Relaxed structures from a DFT study of interstitial Cu in PbZrO3 (Pbam)

They can include metastable forms and reference structures, such as a clean host or a free molecule. Learned potentials proposed many of the starting structures, and made any amorphous part.

A periodic cell (CuO96Pb32Zr32, charge -1), relaxed in r2SCAN:
161
Lattice="0 11.8259 -8.2202 0 -11.8259 -8.2202 -11.8314 0 -8.2202" pbc="T T T"
O -8.784 -0.079 -22.482
O -11.694 0.083 -22.266
O -10.456 -1.824 -20.552
Pb -10.617 1.38 -20.55
O -10.215 4.06 -20.552
O -5.858 0.031 -18.861
O -11.696 0.081 -18.836
O -11.814 5.928 -18.661
O -11.788 -5.879 -18.643
O -8.786 -0.077 -18.622
Zr -10.403 -7.377 -18.486
Zr -10.275 -1.469 -18.48
Zr -7.435 1.458 -18.492
Zr -10.406 4.447 -18.502
O -9.109 -3.167 -18.288
O -6.114 -2.808 -18.338
O -11.677 -8.976 -18.236
O -5.739 2.844 -18.227
O -11.679 2.871 -18.165
O -8.711 3.056 -18.234
Pb -10.576 -10.325 -16.496
Pb -7.645 -7.508 -16.468
O -10.69 -1.24 -16.462
O -1.163 1.076 -16.451
Pb -10.097 7.431 -16.46
O -10.051 -7.004 -16.44
O -7.701 -4.769 -16.443
Pb -10.099 -4.396 -16.425
O -4.714 -1.225 -16.422
O -7.096 1.134 -16.442
Pb -10.579 1.506 -16.388
Pb -4.737 1.545 -16.425
Pb -7.646 4.323 -16.419
O -10.051 4.819 -16.444
O -7.702 7.052 -16.44
O -10.692 10.588 -16.421
Pb -7.174 -1.391 -16.332
O -11.68 -8.952 -14.716
O -8.713 -8.772 -14.654
O -11.678 2.853 -14.651
O -5.782 2.891 -14.718
O -8.729 3.043 -14.706
O -2.773 3.069 -14.694
O -3.217 -3.168 -14.571
O -9.092 -3.147 -14.602
O -6.147 -2.798 -14.558
O -9.109 8.659 -14.598
O -0.245 -2.776 -14.515
O -8.797 -0.116 -14.543
Zr -7.435 -10.367 -14.392
Zr -10.404 -7.381 -14.382
Zr -4.478 -7.385 -14.385
Zr -7.335 -4.463 -14.401
Zr -10.298 -1.47 -14.396
Zr -4.372 -1.451 -14.365
Zr -1.463 1.497 -14.439
Zr -10.402 4.448 -14.397
Zr -4.482 4.479 -14.41
Zr -7.329 7.407 -14.402
Zr -10.275 10.358 -14.403
O -2.741 -0.188 -14.332
Zr -7.457 1.459 -14.269
O -11.806 -5.891 -14.223
O -5.876 -5.891 -14.218
O -11.787 5.948 -14.242
O -5.895 5.937 -14.231
O -11.79 0.022 -14.063
O -5.918 -0.011 -14.109
O -2.893 -5.976 -14.007
O -8.846 -5.943 -13.982
O -8.818 5.85 -13.978
O -2.921 5.878 -14
Pb -7.079 -1.594 -12.352
Pb -4.732 -10.392 -12.331
O -7.226 -10.005 -12.332
O -4.256 -7.773 -12.331
Pb -7.716 -7.379 -12.326
Pb -1.793 -7.383 -12.331
Pb -10.022 -4.424 -12.34
Pb -4.138 -4.423 -12.334
O -7.55 -4.073 -12.331
O -1.638 -4.095 -12.332
O -4.65 -1.916 -12.332
O -10.418 -1.761 -12.331
Pb -1.046 -1.685 -12.33
Cu -2.919 0.481 -12.33
O -8.215 1.422 -12.333
Pb -10.588 1.533 -12.327
Pb -5.063 1.727 -12.331
O -1.259 1.795 -12.331
O -10.187 4.053 -12.332
O -4.285 4.092 -12.331
Pb -7.715 4.537 -12.33
Pb -1.816 4.466 -12.331
Pb -10.011 7.403 -12.332
Pb -4.121 7.435 -12.333
O -7.562 7.733 -12.332
O -4.549 10.004 -12.332
Pb -7.047 10.32 -12.333
O -2.895 -5.975 -10.655
O -8.849 -5.942 -10.679
O -8.82 5.851 -10.686
O -2.924 5.881 -10.664
O -11.797 0.017 -10.599
O -5.922 -0.013 -10.549
O -5.884 -5.899 -10.444
Zr -7.458 1.456 -10.395
O -5.898 5.934 -10.431
Zr -4.48 -7.383 -10.278
Zr -7.335 -4.458 -10.263
Zr -1.43 -4.465 -10.266
Zr -10.297 -1.471 -10.268
Zr -4.377 -1.452 -10.301
O -2.741 -0.189 -10.329
Zr -4.482 4.478 -10.253
Zr -7.329 7.408 -10.263
Zr -1.417 7.387 -10.282
Zr -4.389 10.348 -10.263
Zr -1.465 1.497 -10.223
O -3.212 -3.164 -10.089
O -9.084 -3.14 -10.052
O -6.131 -2.812 -10.089
O -0.244 -2.776 -10.149
O -8.816 -0.097 -10.117
O -3.178 8.686 -10.063
O -0.2 9.015 -10.119
O -2.796 -8.773 -9.958
O -8.727 3.046 -9.958
O -2.773 3.069 -9.968
O -5.783 2.892 -9.946
Pb -7.168 -1.396 -8.332
Pb -1.733 -7.457 -8.238
O -4.138 -6.995 -8.228
O -1.773 -4.72 -8.221
Pb -4.197 -4.35 -8.232
Pb -1.26 -1.483 -8.244
O -4.711 -1.22 -8.241
O -7.096 1.138 -8.221
O -1.163 1.075 -8.211
Pb -4.739 1.543 -8.241
Pb -1.731 4.369 -8.203
O -4.137 4.833 -8.215
O -1.776 7.106 -8.222
Pb -4.194 7.472 -8.216
Pb -1.256 10.342 -8.206
O -2.795 3.053 -6.483
O -3.179 -3.141 -6.382
O -5.739 2.846 -6.436
O -6.117 -2.805 -6.331
O -0.204 -2.808 -6.321
Zr -1.417 -4.439 -6.163
Zr -4.387 -1.477 -6.181
Zr -1.429 7.361 -6.178
O -2.91 -0.064 -6.055
Zr -1.538 1.445 -6.144
O -5.856 0.032 -5.802
O -1.662 -4.07 -4.112
Pb -1.131 -1.49 -4.112
O -1.518 1.802 -4.111
O -2.916 -0.061 -2.168
Zr -1.54 1.444 -2.078

A periodic cell (CuO96Pb32Zr32, atomic moments summing to 0.6 μB), relaxed in r2SCAN:
161
Lattice="0 11.8259 -8.2202 0 -11.8259 -8.2202 -11.8314 0 -8.2202" pbc="T T T"
O -8.813 -0.048 -22.453
O -11.727 0.047 -22.258
O -10.45 -1.838 -20.55
Pb -10.615 1.371 -20.552
O -10.194 4.06 -20.55
O -5.881 -0.002 -18.882
O -11.725 0.048 -18.841
O -11.803 5.922 -18.657
O -11.8 -5.917 -18.639
O -8.81 -0.05 -18.648
Zr -10.393 -7.398 -18.484
Zr -10.262 -1.473 -18.475
Zr -7.428 1.457 -18.499
Zr -10.394 4.443 -18.502
O -9.074 -3.144 -18.266
O -6.105 -2.821 -18.266
O -11.634 -9.017 -18.242
O -5.712 2.81 -18.242
O -11.657 2.852 -18.187
O -8.687 3.067 -18.244
Pb -10.568 -10.328 -16.475
O -10.67 -1.203 -16.453
O -7.083 1.116 -16.455
O -1.157 1.087 -16.456
Pb -10.08 7.418 -16.45
Pb -7.64 -7.472 -16.435
O -10.043 -7.018 -16.435
O -7.692 -4.787 -16.441
Pb -10.08 -4.408 -16.427
Pb -7.134 -1.516 -16.429
O -4.724 -1.165 -16.429
Pb -10.569 1.495 -16.409
Pb -4.706 1.524 -16.423
Pb -7.64 4.354 -16.447
O -10.042 4.806 -16.445
O -7.691 7.038 -16.439
O -10.669 10.622 -16.428
O -11.652 -8.977 -14.693
O -8.705 3.067 -14.72
O -2.763 3.063 -14.661
O -8.683 -8.756 -14.636
O -9.064 -3.13 -14.614
O -3.18 -3.133 -14.587
O -6.109 -2.827 -14.644
O -11.629 2.805 -14.636
O -5.762 2.852 -14.644
O -9.07 8.685 -14.616
O -0.214 -2.805 -14.534
Zr -7.427 -10.37 -14.381
Zr -10.394 -7.383 -14.378
Zr -4.476 -7.394 -14.38
Zr -7.327 -4.461 -14.384
Zr -10.309 -1.502 -14.388
Zr -4.402 -1.481 -14.368
O -8.896 -0.031 -14.408
Zr -7.481 1.437 -14.376
Zr -1.449 1.491 -14.435
Zr -10.394 4.429 -14.397
Zr -4.474 4.464 -14.408
Zr -7.324 7.378 -14.389
Zr -10.262 10.352 -14.405
O -2.837 -0.11 -14.307
O -11.806 -5.907 -14.223
O -5.884 -5.912 -14.226
O -11.803 5.907 -14.241
O -5.884 5.927 -14.238
O -2.919 -5.953 -14.01
O -8.847 -5.935 -13.995
O -11.822 -0.017 -14.015
O -5.941 -0.01 -14.031
O -8.831 5.861 -13.981
O -2.927 5.89 -14.016
Pb -4.723 -10.388 -12.33
O -7.217 -9.995 -12.33
O -4.257 -7.772 -12.33
Pb -7.705 -7.399 -12.331
Pb -1.78 -7.405 -12.331
Pb -10.015 -4.45 -12.328
Pb -4.132 -4.456 -12.328
O -7.519 -4.077 -12.33
O -1.619 -4.116 -12.33
O -4.685 -1.93 -12.33
O -10.465 -1.829 -12.33
Pb -1.004 -1.734 -12.33
Pb -7.085 -1.483 -12.326
Cu -2.853 0.294 -12.331
Pb -10.561 1.46 -12.333
O -7.829 1.663 -12.33
Pb -4.961 1.729 -12.331
O -1.29 1.794 -12.33
O -10.167 4.023 -12.33
O -4.236 4.109 -12.33
Pb -7.72 4.433 -12.338
Pb -1.797 4.456 -12.332
Pb -9.996 7.369 -12.328
Pb -4.107 7.389 -12.327
O -7.537 7.733 -12.33
O -4.567 9.97 -12.329
Pb -7.061 10.344 -12.329
O -8.846 -5.937 -10.665
O -8.828 5.858 -10.679
O -2.917 -5.956 -10.65
O -11.819 -0.015 -10.645
O -5.939 -0.009 -10.627
O -2.924 5.887 -10.643
O -5.882 -5.91 -10.435
O -2.836 -0.112 -10.355
O -5.879 5.931 -10.423
Zr -4.476 -7.395 -10.28
Zr -7.327 -4.462 -10.275
Zr -1.422 -4.486 -10.263
Zr -10.31 -1.501 -10.272
Zr -4.401 -1.481 -10.291
O -8.889 -0.039 -10.252
Zr -7.481 1.438 -10.286
Zr -4.475 4.463 -10.253
Zr -7.324 7.376 -10.271
Zr -1.411 7.375 -10.281
Zr -4.371 10.347 -10.272
Zr -1.45 1.491 -10.227
O -3.183 -3.136 -10.073
O -0.217 -2.803 -10.126
O -2.76 -8.755 -10.004
O -9.069 -3.134 -10.047
O -6.113 -2.824 -10.018
O -5.767 2.855 -10.014
O -2.768 3.058 -9.997
O -3.156 8.703 -10.037
O -0.197 9.004 -10.05
O -8.713 3.059 -9.932
Pb -1.236 -1.523 -8.25
Pb -1.726 -7.457 -8.234
O -4.124 -7.04 -8.226
O -1.766 -4.755 -8.221
Pb -4.179 -4.376 -8.223
Pb -7.135 -1.513 -8.231
O -4.723 -1.167 -8.231
O -7.082 1.114 -8.205
O -1.157 1.087 -8.204
Pb -4.707 1.524 -8.238
Pb -1.726 4.369 -8.208
O -4.124 4.787 -8.215
O -1.766 7.07 -8.218
Pb -4.181 7.45 -8.215
Pb -1.236 10.303 -8.188
O -3.152 -3.119 -6.404
O -6.101 -2.823 -6.393
O -0.194 -2.824 -6.39
O -5.709 2.809 -6.419
O -2.756 3.074 -6.435
Zr -1.411 -4.451 -6.158
Zr -4.371 -1.479 -6.167
Zr -1.422 7.34 -6.176
Zr -1.519 1.445 -6.146
O -2.937 -0.028 -6.02
O -5.882 -0.003 -5.777
O -1.635 -4.088 -4.11
Pb -1.149 -1.458 -4.109
O -1.373 1.824 -4.11
O -2.936 -0.03 -2.198
Zr -1.518 1.445 -2.074

A periodic cell (CuO96Pb32Zr32, charge +2, atomic moments summing to 0.9 μB), relaxed in r2SCAN:
161
Lattice="0 11.8259 -8.2202 0 -11.8259 -8.2202 -11.8314 0 -8.2202" pbc="T T T"
O -8.863 0.021 -22.389
O -11.758 0.055 -22.25
O -10.429 -1.817 -20.55
Pb -10.504 1.298 -20.568
O -10.172 4.067 -20.55
O -5.912 0.006 -18.888
O -11.753 0.059 -18.851
O -8.851 0.007 -18.704
Zr -10.42 -7.384 -18.487
Zr -10.266 -1.454 -18.457
Zr -7.43 1.491 -18.505
Zr -10.41 4.451 -18.522
O -11.687 2.849 -18.255
O -11.651 -9.012 -18.227
O -9.046 -3.084 -18.222
O -6.108 -2.806 -18.23
O -5.722 2.82 -18.24
O -8.699 3.087 -18.243
O -4.729 -1.094 -16.456
O -1.192 1.1 -16.456
Pb -7.681 4.404 -16.456
O -10.059 4.784 -16.453
O -7.689 7.053 -16.453
Pb -10.07 7.426 -16.457
Pb -10.605 -10.291 -16.449
Pb -7.682 -7.423 -16.424
O -10.062 -7.048 -16.427
O -7.692 -4.778 -16.427
Pb -10.071 -4.401 -16.424
Pb -7.151 -1.527 -16.45
O -10.649 -1.137 -16.433
O -7.104 1.139 -16.447
Pb -10.602 1.53 -16.431
Pb -4.681 1.534 -16.431
O -3.15 -3.082 -14.66
O -11.645 2.81 -14.651
O -8.707 3.086 -14.659
O -2.764 3.093 -14.659
O -9.037 8.75 -14.66
O -11.676 -8.988 -14.613
O -8.694 -8.737 -14.632
O -9.054 -3.085 -14.636
O -6.068 -2.842 -14.622
O -0.191 -2.801 -14.56
O -5.724 2.807 -14.56
Zr -7.426 -10.336 -14.38
Zr -10.409 -7.372 -14.358
Zr -4.498 -7.379 -14.375
Zr -7.341 -4.448 -14.358
Zr -10.322 -1.488 -14.376
Zr -4.455 -1.499 -14.435
Zr -7.486 1.457 -14.423
Zr -1.47 1.502 -14.435
Zr -10.42 4.442 -14.395
Zr -4.484 4.47 -14.413
Zr -7.331 7.388 -14.393
Zr -10.266 10.37 -14.426
O -2.962 0.003 -14.276
O -5.902 5.925 -14.251
O -5.918 -5.915 -14.204
O -8.901 -0.004 -14.179
O -8.875 -5.912 -14.017
O -2.977 -5.884 -13.973
O -5.998 -0.051 -14.029
O -8.876 5.916 -14.01
O -2.944 5.89 -13.971
Pb -4.736 -10.374 -12.329
O -7.241 -9.959 -12.332
O -4.281 -7.759 -12.331
Pb -7.705 -7.378 -12.331
Pb -1.786 -7.387 -12.333
Pb -4.088 -4.468 -12.329
Pb -10.047 -4.445 -12.329
O -7.579 -4.063 -12.331
O -1.611 -4.095 -12.33
O -10.512 -1.864 -12.328
Pb -0.937 -1.759 -12.327
O -4.248 -1.568 -12.33
Pb -7.242 -1.299 -12.311
Cu -2.962 0.002 -12.33
Pb -10.658 1.456 -12.331
O -1.678 1.572 -12.33
O -7.324 1.822 -12.33
Pb -4.984 1.763 -12.333
O -10.206 4.087 -12.331
O -4.308 4.1 -12.33
Pb -7.743 4.471 -12.334
Pb -1.833 4.472 -12.33
Pb -10.008 7.357 -12.326
Pb -4.133 7.392 -12.327
O -7.546 7.742 -12.33
O -4.588 9.979 -12.329
Pb -7.094 10.374 -12.329
O -2.975 -5.887 -10.69
O -8.875 5.912 -10.65
O -2.942 5.887 -10.686
O -8.874 -5.913 -10.643
O -5.992 -0.047 -10.63
O -5.913 -5.909 -10.457
O -8.889 -0.018 -10.488
O 0.001 5.92 -10.457
O -0.017 -5.92 -10.41
O -2.959 0 -10.385
O -5.902 5.927 -10.41
Zr -1.54 -10.355 -10.291
Zr -4.498 -7.38 -10.286
Zr -7.342 -4.451 -10.302
Zr -10.325 -1.487 -10.28
Zr -7.332 7.387 -10.265
Zr -1.421 7.383 -10.285
Zr -4.381 10.36 -10.289
Zr -1.436 -4.466 -10.247
Zr -4.45 -1.498 -10.224
Zr -7.487 1.459 -10.235
Zr -1.465 1.503 -10.226
Zr -4.486 4.469 -10.247
O -6.079 -2.831 -10.05
O -0.198 -2.801 -10.101
O -5.732 2.807 -10.099
O -2.764 -8.717 -10.03
O -9.059 -3.088 -10.029
O -3.158 -3.09 -10.004
O -8.716 3.078 -9.999
O -2.771 3.086 -9.998
O -3.159 8.72 -10.032
O -0.203 9.013 -10.019
Pb -1.725 -7.444 -8.225
O -4.136 -7.034 -8.228
O -1.785 -4.785 -8.212
Pb -4.195 -4.379 -8.214
Pb -7.148 -1.532 -8.21
Pb -1.24 -1.53 -8.227
O -10.643 -1.133 -8.226
O -4.729 -1.098 -8.205
O -7.11 1.136 -8.214
O -1.193 1.095 -8.204
Pb -4.681 1.535 -8.231
Pb -1.725 4.38 -8.219
O -4.138 4.79 -8.213
O -1.783 7.042 -8.227
Pb -4.194 7.449 -8.222
Pb -1.24 10.295 -8.211
O -3.157 -3.105 -6.407
O -6.102 -2.81 -6.432
O -0.2 -2.815 -6.419
O -5.719 2.818 -6.421
O -2.761 3.109 -6.41
Zr -1.421 -4.443 -6.153
Zr -1.539 1.47 -6.151
Zr -1.434 7.361 -6.193
Zr -4.381 -1.468 -6.149
O -0.004 -5.911 -5.981
O -2.963 0.003 -6.006
O -0.018 5.904 -6.03
O -5.915 0.003 -5.774
O -0.008 -0.002 -5.773
O -1.638 -4.063 -4.109
Pb -1.185 -1.45 -4.111
O -1.333 1.852 -4.111
O -0.005 0.001 -2.445
O -2.958 0.001 -2.214

A periodic cell (CuO96Pb32Zr32, charge -3), relaxed in r2SCAN:
161
Lattice="0 11.8259 -8.2202 0 -11.8259 -8.2202 -11.8314 0 -8.2202" pbc="T T T"
O -11.674 0.108 -22.328
O -10.171 4.037 -20.555
O -10.191 -1.735 -20.537
Pb -10.638 1.395 -20.454
O -11.799 -0.002 -18.796
O -5.863 0.032 -18.766
O -11.799 5.936 -18.671
O -11.815 -5.889 -18.626
Zr -10.385 -7.325 -18.487
Zr -4.371 -1.438 -18.474
O -8.857 0.011 -18.541
Zr -7.434 1.467 -18.49
Zr -10.409 4.442 -18.494
Zr -10.27 -1.464 -18.432
O -6.072 -2.83 -18.287
O -11.669 2.818 -18.29
O -5.753 2.881 -18.263
O -11.681 -8.906 -18.163
O -9.049 -3.125 -18.23
O -8.699 3.083 -18.195
Pb -10.606 -10.259 -16.499
Pb -7.662 -7.449 -16.417
O -10.019 -6.955 -16.433
O -7.691 -4.766 -16.432
Pb -10.098 -4.339 -16.419
Pb -7.134 -1.453 -16.407
O -10.587 -1.267 -16.412
O -4.723 -1.208 -16.39
O -7.066 1.177 -16.412
Pb -10.641 1.548 -16.41
Pb -4.689 1.524 -16.384
Pb -7.661 4.35 -16.429
O -10.069 4.798 -16.441
O -7.661 7.11 -16.43
Pb -10.101 7.532 -16.417
O -10.606 10.499 -16.447
O -11.673 -8.902 -14.753
O -8.745 -8.797 -14.723
O -8.696 3.085 -14.652
O -2.78 3.075 -14.685
O -9.1 -3.175 -14.576
O -6.141 -2.787 -14.633
O -11.677 2.913 -14.643
O -5.752 2.887 -14.619
O -9.079 8.67 -14.592
O -3.182 -3.129 -14.545
O -2.852 -0.014 -14.457
Zr -1.43 1.536 -14.487
Zr -7.43 -10.347 -14.379
Zr -10.377 -7.352 -14.374
Zr -4.483 -7.37 -14.38
Zr -7.326 -4.437 -14.389
O -0.109 -2.874 -14.45
Zr -10.277 -1.454 -14.376
O -8.703 -0.159 -14.422
Zr -7.478 1.447 -14.358
Zr -10.397 4.489 -14.382
Zr -4.473 4.493 -14.406
Zr -7.322 7.407 -14.381
Zr -10.28 10.398 -14.401
Zr -4.396 -1.434 -14.318
O -8.713 11.711 -14.313
O -11.785 -5.876 -14.218
O -5.823 -5.826 -14.219
O -11.806 5.939 -14.202
O -5.884 5.956 -14.199
O -11.769 0.014 -14.091
O -8.775 -5.99 -14.001
O -2.867 -5.987 -14.025
O -5.826 0.073 -14.044
O -8.816 5.89 -13.993
O -2.902 5.89 -13.978
Cu -2.76 0.152 -12.441
O -1.363 1.746 -12.369
Pb -10.008 7.528 -12.363
Pb -7.092 10.352 -12.389
Pb -4.708 -10.219 -12.308
O -7.476 -10.068 -12.317
O -4.216 -7.721 -12.315
Pb -7.707 -7.382 -12.286
Pb -1.774 -7.257 -12.325
Pb -10.025 -4.365 -12.307
Pb -4.155 -4.415 -12.344
O -7.554 -4.063 -12.33
O -1.687 -4.133 -12.32
O -4.81 -2.051 -12.349
O -10.425 -1.831 -12.313
Pb -1.015 -1.767 -12.263
Pb -10.753 1.593 -12.319
Pb -4.878 1.668 -12.297
O -7.278 1.781 -12.309
O -10.18 4.104 -12.317
O -4.234 4.138 -12.322
Pb -7.717 4.499 -12.347
Pb -1.817 4.469 -12.312
Pb -4.101 7.446 -12.321
O -7.576 7.79 -12.313
O -4.47 10.074 -12.312
Pb -7.094 -1.563 -12.243
O -8.819 -5.97 -10.66
O -8.807 5.878 -10.656
O -2.874 -5.966 -10.602
O -5.827 0.047 -10.586
O -2.909 5.873 -10.637
O -11.749 0.027 -10.525
O -5.871 -5.87 -10.448
Zr -4.282 -1.335 -10.388
O -5.885 5.938 -10.42
Zr -7.328 -4.441 -10.259
O -0.118 -2.856 -10.264
Zr -10.262 -1.437 -10.273
Zr -7.324 7.403 -10.259
Zr -4.473 -7.356 -10.249
Zr -1.413 -4.429 -10.235
O -8.679 -0.165 -10.221
Zr -1.574 1.386 -10.244
Zr -7.458 1.473 -10.247
Zr -4.491 4.468 -10.249
Zr -1.419 7.373 -10.244
O -0.228 9.039 -10.177
O -9.116 -3.179 -10.085
O -3.141 -3.06 -10.099
O -6.146 -2.782 -10.116
O -5.737 2.841 -10.089
O -2.772 11.642 -10.128
O -2.777 -8.767 -9.986
O -2.804 3.016 -9.988
O -3.179 8.681 -10.026
O -8.729 3.051 -9.936
O -2.954 0.021 -9.508
Pb -1.332 10.526 -8.382
O -1.138 -10.69 -8.286
Pb -1.715 -7.474 -8.291
Pb -4.185 -4.203 -8.26
Pb -7.121 -1.453 -8.28
O -4.159 -7.005 -8.216
O -1.764 -4.693 -8.211
O -4.783 -1.329 -8.224
O -7.055 1.149 -8.217
Pb -4.581 1.443 -8.207
Pb -1.741 4.281 -8.175
O -4.144 4.788 -8.21
O -1.755 7.088 -8.21
Pb -4.191 7.5 -8.196
O -1.072 1.198 -8.15
Pb -1.416 -1.214 -8.04
O -3.176 -3.129 -6.378
O -2.794 3.04 -6.45
O -2.802 -0.143 -6.328
O -5.8 2.914 -6.284
Zr -1.409 -4.438 -6.172
O -6.121 -2.78 -6.239
O -0.183 -2.822 -6.184
Zr -4.376 -1.43 -6.16
Zr -1.408 7.404 -6.187
Zr -1.458 1.506 -5.943
O -5.808 0.075 -5.845
O -1.69 -4.068 -4.093
Pb -1.119 -1.632 -4.096
O -2.366 1.385 -4.105
Zr -1.478 1.499 -2.25

A periodic cell (CuO96Pb32Zr32, charge -2, atomic moments summing to 0.6 μB), relaxed in r2SCAN:
161
Lattice="0 11.8259 -8.2202 0 -11.8259 -8.2202 -11.8314 0 -8.2202" pbc="T T T"
O -8.793 -0.04 -22.516
O -11.717 0.091 -22.302
O -10.276 -1.736 -20.555
O -10.188 4.064 -20.563
Pb -10.64 1.342 -20.503
O -11.817 0.002 -18.847
O -5.917 -0.012 -18.797
O -11.779 -5.868 -18.619
O -8.908 0.043 -18.59
O -11.774 5.964 -18.65
Zr -10.398 -7.369 -18.499
Zr -7.425 1.451 -18.509
Zr -10.419 4.433 -18.514
Zr -10.279 -1.478 -18.448
O -11.692 -8.953 -18.29
O -6.105 -2.83 -18.258
O -11.701 2.835 -18.277
O -5.713 2.841 -18.313
O -9.064 -3.115 -18.229
O -8.686 3.101 -18.245
Pb -10.584 -10.333 -16.461
Pb -10.598 1.522 -16.482
O -10.036 4.796 -16.452
Pb -7.656 -7.481 -16.424
O -10.023 -6.995 -16.449
O -7.701 -4.789 -16.442
Pb -10.086 -4.399 -16.427
Pb -7.111 -1.506 -16.436
O -10.64 -1.18 -16.429
O -4.726 -1.206 -16.405
O -7.09 1.21 -16.433
Pb -4.667 1.533 -16.397
Pb -7.662 4.338 -16.445
O -7.663 7.073 -16.443
Pb -10.095 7.432 -16.44
O -11.682 -8.92 -14.733
O -8.716 -8.763 -14.679
O -6.126 -2.82 -14.684
O -11.737 2.955 -14.71
O -2.797 3.066 -14.727
O -9.081 -3.135 -14.611
O -0.178 -2.808 -14.581
O -5.747 2.885 -14.607
O -8.704 3.089 -14.631
O -9.082 8.698 -14.646
O -3.191 -3.133 -14.508
O -2.893 -0.002 -14.457
Zr -1.45 1.53 -14.474
Zr -7.403 -10.351 -14.386
Zr -10.386 -7.37 -14.386
Zr -4.471 -7.371 -14.393
Zr -7.326 -4.453 -14.393
Zr -10.296 -1.477 -14.393
O -8.854 -0.028 -14.354
Zr -7.467 1.439 -14.387
Zr -10.397 4.467 -14.393
Zr -4.481 4.498 -14.403
Zr -7.331 7.401 -14.387
Zr -10.262 10.377 -14.399
Zr -4.413 -1.443 -14.323
O -11.775 -5.866 -14.24
O -5.828 -5.843 -14.222
O -11.739 5.995 -14.247
O -5.872 5.973 -14.2
O -2.821 -6.042 -14.059
O -5.889 0.031 -14.052
O -8.817 -5.951 -14.01
O -11.813 -0.009 -14.008
O -8.827 5.903 -13.995
O -2.871 5.858 -14.012
O -4.849 -2.055 -12.356
Cu -2.796 0.157 -12.443
O -1.417 1.755 -12.372
Pb -7.726 4.457 -12.36
Pb -4.107 7.51 -12.372
Pb -7.067 10.348 -12.38
Pb -4.626 -10.229 -12.307
O -7.369 -10.032 -12.324
O -4.183 -7.764 -12.319
Pb -7.718 -7.421 -12.305
Pb -1.781 -7.296 -12.302
Pb -10.03 -4.425 -12.341
Pb -4.152 -4.367 -12.319
O -1.636 -4.173 -12.331
O -7.547 -4.059 -12.342
O -10.448 -1.825 -12.317
Pb -1.03 -1.756 -12.271
Pb -10.6 1.497 -12.311
Pb -4.907 1.687 -12.297
O -7.341 1.779 -12.316
O -10.165 4.096 -12.335
O -4.21 4.127 -12.33
Pb -1.803 4.498 -12.334
Pb -10.007 7.418 -12.335
O -7.575 7.785 -12.321
O -4.532 10.027 -12.319
Pb -7.123 -1.556 -12.232
O -8.841 -5.942 -10.671
O -11.785 0.055 -10.689
O -8.839 5.897 -10.683
O -2.85 -6.001 -10.595
O -5.874 0.012 -10.582
O -2.867 5.827 -10.607
O -5.872 -5.879 -10.46
Zr -4.29 -1.336 -10.394
O -5.888 5.941 -10.428
Zr -7.338 -4.455 -10.276
Zr -10.301 -1.471 -10.275
Zr -1.581 1.38 -10.261
Zr -4.485 4.483 -10.264
Zr -7.331 7.381 -10.273
Zr -1.424 7.381 -10.261
Zr -4.38 10.378 -10.256
Zr -4.474 -7.358 -10.249
Zr -1.406 -4.441 -10.243
O -3.17 -3.09 -10.18
O -0.169 -2.813 -10.219
O -8.766 -0.122 -10.222
Zr -7.469 1.455 -10.24
O -2.909 11.768 -10.244
O -9.1 -3.136 -10.058
O -6.156 -2.792 -10.108
O -5.727 2.832 -10.119
O -3.195 8.679 -10.074
O -0.227 9.05 -10.087
O -8.718 3.069 -9.976
O -2.811 -8.786 -9.886
O -2.847 2.976 -9.926
O -2.96 0.016 -9.519
O -1.109 -10.733 -8.268
Pb -4.212 -4.19 -8.262
Pb -7.094 -1.49 -8.294
Pb -1.755 -7.426 -8.248
O -4.178 -6.977 -8.217
O -1.786 -4.658 -8.218
O -4.746 -1.396 -8.229
O -10.686 -1.149 -8.23
O -1.029 1.114 -8.178
O -7.087 1.201 -8.216
Pb -4.53 1.538 -8.245
Pb -1.745 4.321 -8.215
O -4.188 4.814 -8.222
O -1.782 7.136 -8.214
Pb -4.205 7.492 -8.197
Pb -1.25 10.363 -8.206
Pb -1.386 -1.276 -8.094
O -2.843 2.985 -6.58
O -3.201 -3.151 -6.319
O -6.13 -2.79 -6.277
O -5.757 2.887 -6.269
Zr -1.408 -4.433 -6.172
O -0.192 -2.806 -6.229
Zr -4.381 -1.419 -6.176
O -2.83 -0.099 -6.244
Zr -1.409 7.373 -6.184
Zr -1.44 1.515 -6.06
O -5.848 0.034 -5.835
O -1.656 -4.101 -4.098
Pb -1.123 -1.542 -4.13
O -2.034 1.716 -4.103
Zr -1.525 1.471 -2.112
